compound  symmetry  system  lab value  theory  calculated smallest direct gap [eV]
Ge3N4  I-43d  under uniaxial strain of +1.2% in the [110] direction  -  HSE06@PBE  3.256
Ge3Si3N8  R3  (0001) plane strained biaxially by -2.4%  -  r2SCAN  3.852
BiSbSeTe2  Cm  +4.5% (001) biaxial strain, out-of-plane dimension fixed  -  PBE+D3(BJ)  0.210
Mo2SSeTe2  P3m1  (0001) plane strained biaxially by -2%  -  PBE0  1.423
CsAg3O2  P-3m1  -  -  HSE06@PBE  2.653
NaSbN2  R-3m  -  -  HSE06@PBE  2.965
Al3GaSc2N6  Cm  -  -  optB88-vdW  1.778
hexagonal CdTe  -  -  CdTe (P63mc): band gap 1.47 eV (film, UV-Vis absorption)  GW (G0W0 from PBE)  1.280
HfSiSe  P4/nmm  (001) plane strained biaxially by +2%  -  r2SCAN  0.392
SnSiO4  Cmmm  strained +1.8% in shear between [100] and [001]  -  HSE06@PBE  3.659
TiSe2O6  P21/c  (001) plane strained biaxially by +0.8%  -  LDA  2.467
SnZrS2Se2  P3m1  -  -  LDA (VWN)  1.031